PBEsol+DMFT gives monoclinic Ir2Co8NiPt [C2, No. 5] a calculated energy band gap of 0.00 eV.

BEEF-vdW gives orthorhombic PdSn3P4 [Amm2, No. 38] a calculated energy band gap of 0.00 eV.

optB88-vdW gives trigonal Nb2Mo2CN3 [P3m1, No. 156] a calculated energy band gap of 0.00 eV.

TPSSh predicts that orthorhombic NaAg3HfS4 [Ima2, No. 46] has a calculated energy band gap of 2.22 eV.

DFT-PBEsol predicts that rhombohedral ordered Mg0.5Cd0.5Se0.5Te0.5 [R3m, No. 160] (-2% biaxial strain in the (10-10) plane) has a calculated energy band gap of 0.92 eV.

B3LYP gives trigonal ScCuP2Se6 [P-31c, No. 163] a calculated energy band gap of 2.19 eV.

MGGAC gives NiPt6In [P4/mmm] a calculated energy band gap of 0.00 eV.

DFT-PBEsol predicts that orthorhombic Ag3VSe4 [Imm2, No. 44] has a calculated energy band gap of 0.00 eV.

hybrid DFT (HSE06) predicts that YAuSnS3 [Cmcm] has a calculated energy band gap of 1.40 eV.

SCAN0 gives Li2SnTe3 [Imm2] a calculated energy band gap of 1.96 eV.

WC gives ScTi2NiO6 [R3] a calculated energy band gap of 0.00 eV.

In experiments on WSSe (R3m), the optical gap is 1.77 eV (film, 1 layer, 295 K, micro-photoluminescence peak). DD-RSH-CAM predicts that WSSe [R3m] has a calculated energy band gap of 1.58 eV.